{"formula": "tetragonal Bi2O2Te", "sg": "I4/mmm", "xc": "DFT-r2SCAN", "unit-cell edge length a [Å]": 3.992, "unit cell dimension c [Å]": 12.79, "mass per unit volume [g/cm³]": 9.406, "mean nearest-neighbour distance [Å]": 2.564, "average bond length from Te to its 20 closest atoms [Å]": 3.683, "observed": "a = 3.98, c = 12.7 Å (tetragonal layered)"}
{"formula": "monoclinic I4Zr", "sg": "P2/c", "xc": "PBE+D3(BJ)", "mass per unit volume [g/cm³]": 4.996, "mean nearest-neighbour distance [Å]": 2.779, "unit-cell edge length a [Å]": 7.166, "b lattice parameter [Å]": 8.350, "unit cell dimension c [Å]": 7.012, "lattice angle β of the conventional cell [deg]": 108.4, "observed": "density 4.793 g/cm³ (monoclinic)"}